DFT results

formula & symmetry & case & functional & V/N [A^3/atom] & experiment \\
\hline
Ga$_{3}$Al$_{2}$AsSb$_{4}$ & Imm2 & -0.75% uniaxial strain along [010] & PET-OMat-S (machine-learned potential) & 28.6 & - \\
CuO & P4$_{2}$/mmc & - & r2SCAN+rVV10 & 10.7 & CuO (C2/c): volume = 9.85 Å³/atom (diffraction) \\
NaAlS$_{2}$ & P$\bar{3}$m1 & - & DFT-PBEsol & 17.8 & - \\
NiPtH6 & R-3 & - & hybrid DFT (HSE06) & 7.6 & - \\
RaInO$_{6}$I & P312 & - & PET-MAD-S 1.6 (machine-learned potential) & 16.6 & - \\
Bi$_{2}$TlO$_{4}$F & C2/m & - & DFT (r2SCAN) & 14.7 & - \\
C15 LaMg2 & Fd-3m & - & SevenNet-0 (machine-learned potential) & 28.2 & volume = 28.49 Å³/atom (295 K, diffraction) \\
C40 TiSi$_{2}$ & P6$_{2}$22 & - & hybrid DFT (HSE06) & 13.9 & TiSi2 (Fddd): volume = 14.14 Å³/atom (diffraction) \\
Ru$_{4}$PtAl$_{5}$ & P4/mmm & - & r2SCAN-L & 13.6 & - \\
Nb$_{2}$C & P$\bar{3}$m1 & - & r2SCAN+SOC & 14.1 & - \\
NbPt & Amm2 & - & DFT (LDA) & 15.9 & - \\
Zr$_{4}$CdGa & I422 & - & r2SCAN+SOC & 21.4 & - \\